Computed values

In experiments on CaCr2O4 (Pnma), the ordered moment is 2.88 μB (for Cr, 1.5 K, neutron powder diffraction). We ran r2SCAN on CaCr₂O₄ spinel (spins ferromagnetic) and found that its largest local spin magnetic moment μ_spin is 2.908 μB.
When ordered In₀.₅Ga₀.₅AlO₃ (#8) is calculated with PBE, the lattice constant a is 12.49 Å, the cell length b is 3.084 Å, the c is 5.959 Å, the ρ_calc is 4.975 g/cm³, the average nearest-neighbor distance is 1.873 Å and the cell angle beta (conventional cell) is 103.5 degrees.
Measurements on BP (F-43m) find a = 4.538 Å (sphalerite, 298 K, low-temperature form) and a density of 2.97 g/cm³ (cubic). When zinc-blende BP (F-43m) is calculated with PBE, the lattice constant a is 4.548 Å, the ρ_calc is 2.949 g/cm³, the average nearest-neighbor distance is 1.970 Å, the distance from boron to the closest atom in its first coordination shell is 1.970 Å and the first-shell B bond distance (max.) is 1.970 Å.
We ran PET-OMat-S (machine-learned potential) on NiCuGe2 (Pnnm) and found that its lowest q = 0 optical phonon frequency ν_opt (minus sign if imaginary) is 54.07 1/cm.
We ran PBEsol on Ti₂NbCN₂ (#38) (+1% biaxial strain in the (100) plane) and found that its calculated VBM–CBM gap is 0.0 eV.
We ran PBEsol on FeMoSi₂ (#4) (+2% biaxial strain in the (001) plane) and found that its lattice constant a is 4.746 Å, its cell length b is 4.715 Å, its c is 4.594 Å, its ρ_calc is 6.720 g/cm³, its average nearest-neighbor distance is 2.339 Å and its distance from molybdenum to the closest atom in its first coordination shell is 2.445 Å.
We ran PBE0 on ScAu₂FeO₄ (#12) (+0.5% biaxial strain in the (001) plane) and found that its calculated VBM–CBM gap is 2.1 eV.
When ordered W₀.₅Mo₀.₅O₃ (#99) is calculated with PBE (remark: doubtful: the gap is so narrow that the bands may be inverted), the direction-averaged hole mass mh (harmonic mean) is 1.677 mₑ.
We ran r2SCAN on BiTiO3 (R3m) (at 2.5 GPa) and found that its DOS near EF (about ±0.2 eV) is 0.568 states/eV per atom.
We ran MACE-MPA-0 (machine-learned potential) on L12 Fe₃Pt (#221) and found that its isotropic shear modulus μ (Hill approximation) is 47.99 GPa, its Young's modulus (Voigt–Reuss–Hill average) is 131.4 GPa, its elastic stiffness c11 is 191.5 GPa, its elastic stiffness c12 is 155.9 GPa, its elastic stiffness c44 is 90.75 GPa and its Poisson's ratio (Hill) is 0.369.
We ran r2SCAN on TaRu₃ (#221) (+0.5% uniaxial strain along [110]) (remark: doubtful: the k-mesh, or the interpolation on it, may be too coarse) and found that its elastic strain energy is 0.356 meV/atom and its uniaxial stress (tension positive) is 1.748 GPa.
When Be₂GaN₂Cl (#187) is calculated with PET-MAD-S 1.6+D3(BJ) (machine-learned potential), the mean atomic volume is 10 Å3/atom.
When CsCuO₂ (#63) (-1.5% biaxial strain in the (001) plane) is calculated with PBE (remark: doubtful), the direction-averaged hole mass mh (harmonic mean) is 3.276 mₑ.
We ran PBEsol on Mg₂ZnO₃ (#164) (+2% biaxial strain in the (0001) plane, other dimensions held) (remark: without LO-TO splitting) and found that its highest phonon wavenumber at q = 0 (without LO–TO splitting) is 590 1/cm.
Experimentally, Cd0.5Zn0.5S0.5Se0.5 (wurtzite, P63mc) has a band gap of 2.45 eV (film, 300 K, optical transmission). We ran HSE06 on ordered Cd₀.₅Zn₀.₅S₀.₅Se₀.₅ (#187) (on the lattice of PbZnSSe) and found that its calculated direct gap Eg,dir is 0.543 eV.
We ran HSE06@PBE on BaSrNCl (#160) and found that its calculated direct gap Eg,dir is 2.576 eV.